Simulation summary

According to HSE, Cs₃TlSiTe₄ (#218) has a computed band gap Eg of 2.16 eV.
Experiment gives La3Au3Sb4 (I-43d) a band gap of 0.15 eV (polycrystal, optical reflectivity). At the r2SCAN+rVV10 level, La₃Au₃Sb₄ (#220) shows a computed band gap Eg of 0.76 eV.
According to HSE06+D3, ZrBr2 (P63/mmc) has a computed band gap Eg of 1.11 eV.
At the r²SCAN level, Zr₃B₄S (#194) shows a computed band gap Eg of 0.00 eV.